Benchmark for ZrTe3 (P21/m)

### Highest zone-center phonon (calculated without LO-TO splitting)
| source | value | notes |
|---|---|---|
| experiment | 215 cm⁻¹ | monoclinic ZrTe3, 300 K, confocal Raman |
| experiment | 216 cm⁻¹ | type B, Ag diatomic stretching mode, Raman scattering |
| r2SCAN+rVV10 | 213 cm⁻¹ | calculated |

### Density
| source | value | notes |
|---|---|---|
| experiment | 6970 kg/m³, or 6.97 g/cm³ | - |
| r2SCAN+D3(BJ) | 6.712 g/cm³ | calculated |
| r2SCAN | 6.4 g/cm³ | calculated |
| rev-vdW-DF2 | 6.77 g/cm³ | calculated |
| r2SCAN+D4 | 6.58 g/cm³ | calculated |
| r2SCAN+rVV10 | 6.67 g/cm³ | calculated |
| optB86b-vdW | 6.77 g/cm³ | calculated |
| PBE | 6.36 g/cm³ | calculated |
| vdW-DF3-opt2 | 6.81 g/cm³ | calculated |
| LDA | 7.19 g/cm³ | calculated |
| optB88-vdW | 6.56 g/cm³ | calculated |
| vdW-DF-cx | 6.94 g/cm³ | calculated |

### Volume
| source | value | notes |
|---|---|---|
| experiment | 28.95 Å³/atom | 293 K, diffraction |
| rev-vdW-DF2 | 29.1 Å³/atom | calculated |
| LDA | 27.83 Å³/atom | calculated |
| rVV10 | 30.58 Å³/atom | calculated |
| PBE | 30.96 Å³/atom | calculated |
| r2SCAN+D4 | 29.9 Å³/atom | calculated |
| r2SCAN+D3(BJ) | 29.32 Å³/atom | calculated |
| optB88-vdW | 29.99 Å³/atom | calculated |
| r2SCAN | 30.75 Å³/atom | calculated |
| r2SCAN+rVV10 | 29.52 Å³/atom | calculated |
| vdW-DF3-opt2 | 28.89 Å³/atom | calculated |
| optB86b-vdW | 29.01 Å³/atom | calculated |
| vdW-DF-cx | 28.29 Å³/atom | calculated |
| HSE06+D3(BJ) | 27.04 Å³/atom | calculated |
| optPBE-vdW | 30.68 Å³/atom | calculated |

### Resistivity at 300 K
| source | value | notes |
|---|---|---|
| experiment | 100 μΩ cm | single crystal, 300 K, four-probe |
| experiment | 200 μΩ cm | single crystal, 300 K, four-probe |
| PBEsol + spin-orbit coupling | 40 μΩ cm | calculated |

### Band gap
| source | value | notes |
|---|---|---|
| experiment | 0 eV | monoclinic, a metal, no gap |
| HSE06 | 0.00 eV | calculated |
| SCAN+rVV10 | 0.00 eV | calculated |
| MGGAC | 0.00 eV | calculated |
| r2SCAN+D4 | 0.00 eV | calculated |
| optB86b-vdW | 0.00 eV | calculated |
| PBE | 0.00 eV | calculated |
| HSE06+D3(BJ) | 0.00 eV | calculated |
| rVV10 | 0.00 eV | calculated |
| LDA (VWN) | 0.00 eV | calculated |
| LDA | 0.00 eV | calculated |
| r2SCAN+D3(BJ) | 0.00 eV | calculated |
| r2SCAN | 0.00 eV | calculated |
| optPBE-vdW | 0.00 eV | calculated |
| MN12-SX | 0.00 eV | calculated |

### Superconducting temperature
| source | value | notes |
|---|---|---|
| experiment | 5.2 K | polycrystal, filamentary superconductivity |
| experiment | 2 K | monoclinic |
| PBEsol + spin-orbit coupling | 0 K | calculated |
| Eliashberg theory (on r2SCAN's linear response, with PBEsol's spin-orbit correction), by isotropic Eliashberg theory | 2.9 K | calculated |